First-principles data

PBE run on In2AsSb [C222] finished: cell volume per atom = 25.9 Å^3/atom
MACE-MPA-0 (machine-learned potential) run on hexagonal TaN [P6₃/mmc, #194] finished: cell volume per atom = 10.9 Å^3/atom; vs lab value: volume = 9.89 Å³/atom (diffraction)
PBE run on Ti3NbCo8 [P-4m2], +2% uniaxial strain along [110], other dimensions held finished: electronic density of states near the Fermi level (within about 0.4 eV) = 1.455 states/eV per atom
PET-OMAD-S (machine-learned potential) run on tetragonal Sr₂ScNbO₆ [P4/mmm, #123] (remark: without LO-TO splitting) finished: highest optical phonon frequency at Γ = 773 cm⁻¹
PET-OMat-S (machine-learned potential) run on rhombohedral In₆GaNAs₆ [R3m, #160] finished: cell volume per atom = 27.2 Å^3/atom
PBEsol run on CsCl-type MnHg finished: net magnetic moment μ = 0.00 μB/atom
Stillinger-Weber (force field) run on rhombohedral Hg₂Zn₅S₆Se [R3m, #160] finished: incompressibility = 81 GPa
PBEsol run on VAl [P-6m2], +3% biaxial strain in the (0001) plane finished: lattice parameter a = 2.814 Å, lattice parameter c = 4.319 Å, mass density = 4.370 g/cc, mean nearest-neighbour (NN) spacing = 2.702 Å, minimum distance from Al to its nearest neighbors = 2.702 Å, first-shell Al bond distance (max.) = 2.814 Å
r2SCAN run on Tl₂Se, ultrathin sheet finished: mean nearest-neighbour (NN) spacing = 3.024 Å, z_max − z_min of the atomic positions = 3.540 Å, lattice parameter a = 4.247 Å, mean Se-site bond distance (CN = 6) = 3.024 Å
PBEsol run on SnS, sheet finished: calculated VBM–CBM gap = 2.32 eV
SevenNet-0 (machine-learned potential) run on ZnRuPBi [R3m] (remark: without LO-TO splitting) finished: highest optical phonon frequency at Γ = 375 cm⁻¹
PBEsol run on AlCu [Pm-3m], started as P4/mmm finished: cell volume per atom = 12.9 Å^3/atom; vs lab value: AlCu (C2/m): volume = 14.03 Å³/atom (diffraction)
r2SCAN run on cubic HfOS [P2₁3, #198] finished: cell volume per atom = 15.3 Å^3/atom
B3LYP run on trigonal GaInBN₃ [P3m1, #156] finished: calculated VBM–CBM gap = 2.25 eV
HSE06@PBE run on akimotoite (MgSiO₃), uniaxially strained by -1% along [0001] finished: calculated smallest direct gap = 8.097 eV; vs lab value: unstrained MgSiO3 (enstatite, Pbca): band gap = 8.8 eV (300 K, normal-incidence specular reflectance)
r2SCAN+rVV10 run on orthorhombic TiW₂ [Cmmm, #65] finished: electronic density of states near the Fermi level (within about 0.2 eV) = 0.886 states/eV per atom
PBE run on cubic perovskite LaTiO₃ finished: formation energy from the elements = -3.17 eV per atom
SCAN run on TaVCN [R3m] finished: electronic density of states near the Fermi level (within about 0.2 eV) = 0.411 states/eV per atom, mean magnitude of the group velocity on the Fermi surface = 4.815 10⁵ m/s
LDA run on cubic MnCoSe [F4̄3m, #216] finished: electronic density of states near the Fermi level (within about 0.2 eV) = 0.548 states/eV per atom, mean magnitude of the group velocity on the Fermi surface = 2.941 10⁵ m/s, near-EF spin polarization = 99.06 %, maximum local spin moment = 3.648 μB
PBE run on B20 NiSi, uniaxially strained by +3% along [110] finished: mass density = 6.215 g/cc, mean nearest-neighbour (NN) spacing = 2.362 Å, minimum distance from Si to its nearest neighbors = 2.356 Å, first-shell Si bond distance (max.) = 2.474 Å, mean strain normal to the load axis = -1.196 %; vs lab value: unstrained NiSi (B31 (MnP type), Pnma): density = 5.86 g/cm³
PBE run on TiO₂(B) finished: minimum distance from O to its nearest neighbors = 1.773 Å, first-shell O bond distance (max.) = 2.162 Å
WC run on Ti2TaNbRu4 [Pmmm] finished: electronic density of states near the Fermi level (within about 0.2 eV) = 0.804 states/eV per atom
LAK run on cubic TiAl₃N₄ [P4̄3m, #215] finished: formation energy from the elements = -1.37 eV per atom
LDA run on Sc2ZrAs2Se2 [Pmmm], -2% biaxial strain in the (001) plane finished: electronic density of states near the Fermi level (within about 0.2 eV) = 0.367 states/eV per atom, elastic strain energy = 14.76 meV/atom, average in-plane stress (tensile positive) = -5.739 GPa
RPBE run on orthorhombic Pb₂ZrTiO₆ [Pmm2, #25] (remark: doubtful: it includes the strain energy of another functional's geometry) finished: formation energy from the elements = -2.20 eV per atom
LDA run on TiHf2NbO8 [Cmm2] finished: formation energy from the elements = -3.58 eV per atom
r2SCAN run on TaMoCSi [R3m], -0.8% biaxial strain in the (0001) plane finished: strain along the (0001) plane normal = 0.984 %
LDA run on monoclinic PbCd₃Se₂Te₂ [Pm, #6] finished: calculated VBM–CBM gap = 0.70 eV
PET-OMat-S (machine-learned potential) run on monoclinic CdZn₃Se₄ [Pm, #6] finished: cell volume per atom = 25.1 Å^3/atom
PBE run on rhombohedral RbLiTaNbO₆ [R3m, #160] finished: me* = 0.73 m0
PBEsol run on rhombohedral MgZnO₂ [R3m, #160], pressure: 0.5 GPa finished: lowest zone-centre optic mode frequency (negative when imaginary) = 116.4 cm⁻¹, relative permittivity εr (electronic contribution, averaged over directions) = 3.858
PBEsol run on orthorhombic CuCrTiS₄ [Imma, #74], ε_biax = +1% in the (100) plane finished: net magnetic moment μ = 0.41 μB/atom